DFT results

- NiCu2Al in P2/m, under +3.6% of biaxial strain in the (010) plane (on the ordered crystal's own axes): DFT (PBEsol) unit-cell parameter a 4.321 Å, length of lattice vector b 2.608 Å, c-axis length 4.450 Å
- triclinic Cd₃Br₂Cl₄ in #2: DFT (LDA) hole effective mass m_h* harmonically averaged over directions 0.946 m_e, frequency of the highest optical mode at Γ in the computed cell 236.2 1/cm, energy of mixing ΔE_mix (reference states: CdCl₂ and CdBr₂, both in space group R3̄m) 3.563 meV per atom
- cubic magnesium monoxide in #216: PBEsol+D3(BJ) volume per atom 12.0 Å3/atom [measured: MgO (Fm-3m): volume = 9.28 Å³/atom (77 K, diffraction)]
- monoclinic YCN(010) slab in #12, 7.4 Å thick film: DFT (PBEsol) E_surf 1.26 J m-2
- Cu2PdSn in P21/m, (010) surface, 8.8 Å film: DFT (r2SCAN) average nearest-neighbour interatomic distance 2.627 Å, film thickness measured between the outermost atomic centers 7.055 Å, shortest interatomic distance 2.564 Å
- WTe2 in Pmn21: DFT (LDA) (remark: doubtful: it includes the strain energy of another functional's geometry) formation energy -0.11 eV per atom [measured: formation enthalpy = -0.131 eV/atom (single crystal, 298.15 K, fluorine combustion calorimetry)]
- tetragonal ordered PbSe₀.₂Te₀.₈ in #139: PBEsol0 calculated largest gap near E_F 1.374 eV, calculated occupied-unoccupied gap 1.374 eV
- monoclinic W₂As₂IBr in #6: r²SCAN+D3(BJ) mean interatomic distance between iodine and its 3 nearest neighbouring atoms 2.783 Å, mean interatomic distance between bromine and its 3 nearest neighbouring atoms 2.602 Å
- LuScTa2O8 in P2, Nb substituting for Ta (site 1 of 2), 1 in 4: DFT (PBEsol) unit-cell parameter a 4.891 Å, length of lattice vector b 5.675 Å, c-axis length 5.138 Å, average distance from the dopant site to its 6 nearest neighbors 2.007 Å, change in average atomic volume -0.153 %
- 2H-MoTe2 in P63/mmc, neutral Te interstitial, 24-atom cell, Te-rich: MACE-MPA-0 (machine-learned potential) (remark: doubtful: it includes the strain energy of another functional's geometry) E_f 2.38 eV
- monoclinic Rh₂Cu₃Al₅(010) slab in #8, 4.1 Å thick film: DFT (PBE) E_vac − E_F 4.44 eV
- hexagonal LiCaP(101̄0) slab in #189, 12.0 Å thick film: DFT (PBEsol) E_surf 1.08 J m-2
- rhombohedral PbSnSeTe(112̄0) slab in #160, 8.8 Å thick film: DFT (LDA) (remark: doubtful: it includes the strain energy of another functional's geometry) E_surf 0.38 J m-2
- orthorhombic IrSbTe(010) slab in #29, 12.8 Å thick film: DFT (PBEsol) valence band maximum below the vacuum level 4.96 eV
- orthorhombic SrAuAs in #63, tin atom occupying an arsenic lattice site (Sn_As), +3% biaxial strain in the (101̄0) plane (indexed on the ordered cell), 1 in 8: PBE+D3(BJ)-ATM (remark: doubtful: it includes the strain energy of another functional's geometry) substitution energy E_sub 0.51 eV
- trigonal GaAlNAs in #156, carbon atom occupying a nitrogen lattice site (C_N), site fraction 1/9: DFT (PBEsol) substitution energy E_sub 1.29 eV